First-principles data

According to HSE06 hybrid DFT, substitutional arsenic on the silicon site (AsSi) in RbAu$_{3}$Si [No. 146] (1-in-7 replacement) has a calculated widest DOS gap near the Fermi level E$_{F}$ of 0.424 eV and a calculated highest occupied to lowest unoccupied eigenvalue gap of 0.000 eV. At the r2SCAN+rVV10 level, N substituting for S (site 1 of 3) in Pb5SnS3Se3 [P3m1] (1 in 9) shows a calculated widest DOS gap near the Fermi level E$_{F}$ of 0.325 eV and a calculated highest occupied to lowest unoccupied eigenvalue gap of 0.000 eV. At the DD-RSH-CAM level, a neutral Cl vacancy (site 1 of 2) in Zr6CoCl15 [Im-3m] (44-atom cell) (remark: doubtful: the cells may be in different spin or electronic states, so their differences needn't come from the stated change) shows a calculated widest DOS gap near the Fermi level E$_{F}$ of 0.757 eV, a calculated highest occupied to lowest unoccupied eigenvalue gap of 0.757 eV and a maximum local spin moment of 2.189 μ_B. According to DFT (PBEsol), CsRbAuP [No. 11] has a calculated widest DOS gap near the Fermi level E$_{F}$ of 0.668 eV and a calculated highest occupied to lowest unoccupied eigenvalue gap of 0.668 eV. According to DFT (PBEsol), a neutral O interstitial in LuAlNb2O8 [P1] (36-atom cell) (remark: doubtful: it relaxed to a cell whose proportions differ from the given one's by over 8%) has a calculated widest DOS gap near the Fermi level E$_{F}$ of 2.876 eV and a calculated highest occupied to lowest unoccupied eigenvalue gap of 2.876 eV. At the PBE0 level, Pb2Cd2S3Se [R-3m] shows a calculated widest DOS gap near the Fermi level E$_{F}$ of 1.776 eV and a calculated highest occupied to lowest unoccupied eigenvalue gap of 1.776 eV. According to HSE06 hybrid DFT, substitutional gallium on the germanium site (GaGe) in SrGeBr$_{4}$ [No. 5] (1-in-6 replacement) has a calculated widest DOS gap near the Fermi level E$_{F}$ of 1.465 eV, a calculated highest occupied to lowest unoccupied eigenvalue gap of 1.375 eV, a total magnetization of the cell of 1 μ_B and a maximum local spin moment of 0.349 μ_B. According to HSE06 hybrid DFT, neutral antisite tin on the germanium sublattice (SnGe) (next to 4 Si) in SnSi$_{5}$Ge$_{6}$ [No. 3] (supercell size: 24 atoms) has a calculated widest DOS gap near the Fermi level E$_{F}$ of 0.917 eV and a calculated highest occupied to lowest unoccupied eigenvalue gap of 0.917 eV. According to HSE06 hybrid DFT, substitutional lead on the gallium site (PbGa) in AgZn$_{2}$GaSe$_{4}$ [No. 121] (1-in-4 replacement) has a calculated widest DOS gap near the Fermi level E$_{F}$ of 0.740 eV and a calculated highest occupied to lowest unoccupied eigenvalue gap of 0.000 eV. According to HSE06 hybrid DFT, substitutional lead on the bismuth site (PbBi) in Bi$_{2}$OS$_{2}$ [No. 72] (1-in-12 replacement) has a calculated widest DOS gap near the Fermi level E$_{F}$ of 1.505 eV and a calculated highest occupied to lowest unoccupied eigenvalue gap of 0.000 eV. Experiment gives Bi2OS2 (P4/nmm) an optical gap of 0.99 eV (from a Tauc plot that assumes a direct transition, at an unstated temperature, by diffuse reflectance, on a powder). According to HSE06 hybrid DFT, a neutral O vacancy (site 1 of 4) in SrSc2TiO6 [Pmn21] (40-atom cell) has a calculated widest DOS gap near the Fermi level E$_{F}$ of 3.259 eV and a calculated highest occupied to lowest unoccupied eigenvalue gap of 1.407 eV. At the HSE06 hybrid DFT level, a neutral native zirconium interstitial (Zr$_\text{i}$) in Na$_{2}$MnZrSe$_{4}$ [No. 10] (supercell size: 32 atoms) (remark: not the ground state; doubtful: differences from other cells or methods may come from unequal k-meshes, smearings or other settings) shows a calculated widest DOS gap near the Fermi level E$_{F}$ of 0.220 eV, a calculated highest occupied to lowest unoccupied eigenvalue gap of 0.220 eV, a total magnetization of the cell of 18 μ_B and a maximum local spin moment of 4.504 μ_B. According to DFT-LDA, neutral antisite selenium on the sulfur sublattice (SeS) (site 3 of 3) in Ge$_{8}$S$_{3}$Se$_{4}$Te [No. 6] (supercell size: 32 atoms) has a calculated widest DOS gap near the Fermi level E$_{F}$ of 0.736 eV and a calculated highest occupied to lowest unoccupied eigenvalue gap of 0.736 eV. At the HSE06 hybrid DFT level, substitutional boron on the aluminum site (BAl) in beta-aluminium titanate (1-in-12 replacement) shows a calculated widest DOS gap near the Fermi level E$_{F}$ of 4.749 eV and a calculated highest occupied to lowest unoccupied eigenvalue gap of 4.749 eV. According to HSE06 hybrid DFT, neutral antisite cadmium on the magnesium sublattice (CdMg) in MgCdZn$_{2}$O$_{4}$ [No. 10] (supercell size: 32 atoms) has a calculated widest DOS gap near the Fermi level E$_{F}$ of 2.116 eV and a calculated highest occupied to lowest unoccupied eigenvalue gap of 2.116 eV. According to HSE06 hybrid DFT, substitutional mercury on the gallium site (HgGa) in Ag$_{2}$GaBSe$_{4}$ [No. 82] (1-in-4 replacement) has a calculated widest DOS gap near the Fermi level E$_{F}$ of 1.737 eV and a calculated highest occupied to lowest unoccupied eigenvalue gap of 0.000 eV. At the DFT-LDA level, substitutional mercury on the cadmium site (HgCd) (site 3 of 4) in MgCd$_{4}$Zn$_{3}$S$_{8}$ [No. 6] (1-in-8 replacement) shows a calculated widest DOS gap near the Fermi level E$_{F}$ of 0.920 eV and a calculated highest occupied to lowest unoccupied eigenvalue gap of 0.920 eV. According to optB88-vdW, Cu substituting for Si in akimotoite (MgSiO3) [R-3] (1 in 8) has a calculated widest DOS gap near the Fermi level E$_{F}$ of 4.757 eV and a calculated highest occupied to lowest unoccupied eigenvalue gap of 0.000 eV. Measurements on undoped MgSiO3 (enstatite, Pbca) find a band gap of 8.8 eV (300 K, normal-incidence specular reflectance). At the DD-r2SCANH level, MgSc$_{2}$GeO$_{6}$ [No. 146] shows a calculated widest DOS gap near the Fermi level E$_{F}$ of 7.481 eV and a calculated highest occupied to lowest unoccupied eigenvalue gap of 7.481 eV. According to Hartree-Fock, substitutional cadmium on the zinc site (CdZn) in Sr$_{3}$ZnPtO$_{6}$ [No. 167] (1-in-4 replacement) has a calculated widest DOS gap near the Fermi level E$_{F}$ of 12.66 eV and a calculated highest occupied to lowest unoccupied eigenvalue gap of 12.66 eV. At the r2SCAN meta-GGA level, a neutral chlorine vacancy (VCl) in Rb$_{2}$GeCl$_{4}$Br$_{2}$ [No. 139] (supercell size: 36 atoms) shows a calculated widest DOS gap near the Fermi level E$_{F}$ of 1.973 eV and a calculated highest occupied to lowest unoccupied eigenvalue gap of 0.200 eV. According to DFT (PBEsol), a Sc dopant on a Ba site in Ba2LaO6Ru [P-1] (1 in every 6 substituted) (remark: not the ground state) has a calculated widest DOS gap near the Fermi level E$_{F}$ of 1.118 eV and a calculated highest occupied to lowest unoccupied eigenvalue gap of 0.000 eV. According to rVV10, As2SSe2 [C2/m] has a calculated widest DOS gap near the Fermi level E$_{F}$ of 0.553 eV and a calculated highest occupied to lowest unoccupied eigenvalue gap of 0.553 eV. Measurements on As2SSe2 (amorphous) find an optical gap of 1.94 eV. At the HSE06 hybrid DFT level, a neutral aluminum vacancy (VAl) in GaAlBN$_{3}$ [No. 9] (supercell size: 36 atoms) shows a calculated widest DOS gap near the Fermi level E$_{F}$ of 2.740 eV, a calculated highest occupied to lowest unoccupied eigenvalue gap of 0.716 eV, a total magnetization of the cell of 3 μ_B and a maximum local spin moment of 0.571 μ_B.